LDA predicts that Cr3Ge (Pm-3n) (-1% biaxial strain in the (001) plane) has a mean density of states in a window of roughly ±0.2 eV centred on E<sub>F</sub> of 0.751 states/eV per atom.
WC gives ordered Sr<sub>1.75</sub>Ca<sub>0.25</sub>As (R3m, #160) a V/N of 40.1 Å^3/atom.
HSE06 predicts that WGeSi (P-62m, #189) (using the RuGeSi cell parameters) (remark: doubtful) has a mean density of states in a window of roughly ±0.2 eV centred on E<sub>F</sub> of 0.415 states/eV per atom.
r2SCAN gives CdHg3S4 (R3m) (at 0.5 GPa) a V/N of 25.7 Å^3/atom.
HSE06 gives infinite-layer LaNiO<sub>2</sub> ((001) in-plane biaxial strain of -0.8%) (remark: doubtful) a V/N of 13.0 Å^3/atom.
r2SCAN+D3(BJ)-ATM gives Lu<sub>2</sub>BiSbO<sub>8</sub> (C2, #5) a hole conductivity effective mass (directional harmonic mean) of 3.250 m0 and an energy of mixing ΔE<sub>mix</sub> (reference states: LuBiO<sub>4</sub> and LuSbO<sub>4</sub>, both in space group C2/c) of 7.394 meV/atom.
SevenNet-l3i5 (machine-learned potential) gives YAgSe2 (C2/m) (+0.5% biaxial strain in the (010) plane) a strain energy E<sub>s</sub> of 0.291 meV/atom and a half-trace of the in-plane stress tensor (compression negative) of 0.350 GPa.
PBEsol predicts that CdMg3S2Te2 (Pm) (remark: doubtful) has a static ε<sub>r</sub> of 8.6.
When TiSe2 (P-3m1) is measured, the volume is 21.60 Å³/atom (diffraction). CHGNet 0.3.0 (machine-learned potential) predicts that TiSe<sub>2</sub> (Fd-3m, #227) has a V/N of 23.3 Å^3/atom.
PET-OMAD-S (machine-learned potential) gives Sc<sub>2</sub>Te<sub>3</sub> (C2/c, #15) (at 4 GPa) (remark: without LO-TO splitting) a maximum zone-center phonon frequency (no LO-TO splitting) of 269 cm⁻¹.
SOGGA gives TiPtRu<sub>2</sub> (P4/mmm, #123) a V/N of 13.9 Å^3/atom.
HISS gives TaVCu6Zn4 (I4/mmm) a computed E<sub>gap</sub> of 0.00 eV.
PBEsol gives CaGa<sub>4</sub>P<sub>4</sub>S (R3m, #160) an effective mass of electrons of 0.14 m0.
PBEsol gives VWIr2 (Cmmm) (remark: without LO-TO splitting) a maximum zone-center phonon frequency (no LO-TO splitting) of 250 cm⁻¹.
LAK predicts that CdGeAs<sub>2</sub> (P-4m2, #115) has a mean density of states in a window of roughly ±0.2 eV centred on E<sub>F</sub> of 0.113 states/eV per atom.
EAM (force field) gives TiTaAl<sub>2</sub> (P2/m, #10) (remark: without LO-TO splitting) a maximum zone-center phonon frequency (no LO-TO splitting) of 282 cm⁻¹.
OFR2 predicts that Y3AlN (Pm-3m) has a mean density of states in a window of roughly ±0.2 eV centred on E<sub>F</sub> of 0.399 states/eV per atom.
MS-B86bl predicts that ZrAgZn<sub>2</sub> (F-43m, #216) has a V/N of 16.9 Å^3/atom.
CAM-B3LYP gives Mg<sub>5</sub>S<sub>3</sub>SeTe (Imm2, #44) ([100], [010] shear strain component = +4.5%) a computed direct band gap of 5.593 eV, a strain energy E<sub>s</sub> of 2.228 meV/atom and a shear stress of 0.630 GPa.
r2SCAN gives CaMnCr<sub>4</sub>Se<sub>8</sub> (F-43m, #216) (+1% strain applied along the [111] axis) a net spin moment of 1.21 μ_B/atom.
PBEsol gives Sm2ZnIn (P4/mmm) a lowest zone-center optical phonon frequency (negative if imaginary) of 76.87 cm⁻¹.
LDA gives Al<sub>3</sub>Zr (P4/mmm, #123) (using the Mg<sub>3</sub>Zr cell parameters) a mean density of states in a window of roughly ±0.2 eV centred on E<sub>F</sub> of 0.806 states/eV per atom and an average v<sub>F</sub> of 4.118 10⁵ m/s.
MACE-MPA-0 (machine-learned potential) predicts that ScIrCoGa (F-43m, #216) has a longitudinal wave speed c<sub>L</sub> in a polycrystal of 5.130 km/s, an aggregate shear-wave velocity V<sub>S</sub> of 2.690 km/s and a Debye temperature Θ<sub>D</sub> from the average sound velocity of 367.2 K.
PET-OMat-S (machine-learned potential) gives CoNi<sub>3</sub>Ga<sub>4</sub>Ge<sub>4</sub> (I-42m, #121) (-1.2% strain applied along the [110] axis) a strain energy E<sub>s</sub> of 0.877 meV/atom and an axial stress under uniaxial loading (tensile positive) of -1.572 GPa.